First-principles data

Formula	Space group	System	expt.	Theory	Result
tetragonal PdAu6Ga	No. 139	-	-	PET-OMat-S (machine-learned potential)	lowest optical phonon at the zone centre (negative if imaginary) 38.19 cm⁻¹
tetragonal Mg2La2Sb2O	No. 139	-	-	MACE-MPA-0 (machine-learned potential)	energy of formation -1.42 eV per atom
orthorhombic SrNb6O16	No. 38	-	-	PBEsol	mean electron mass 0.55 electron masses
monoclinic CCl3F3Si	No. 12	-	-	HSE06+D3	shortest distance from F to its first shell of neighbours 1.348 Å; longest distance from F to its first shell of neighbours 1.352 Å
monoclinic Ca2MgMoO6	No. 12	-	-	r²SCAN	calculated smallest direct gap 2.752 eV
hexagonal Rb2AgCuTe2	No. 187	on the lattice of K2AgCuTe2	-	PBEsol+D3(BJ)+SOC	hole mass (harmonic mean over directions) 0.100 m_e
SiS2	P6322	-	SiS2 (I-42d): volume 21.34 Å³/atom (diffraction)	PBEsol	volume 27.7 Å³ per atom
TbPtAs	F-43m	-	-	HSE06	net moment 2.00 μB per atom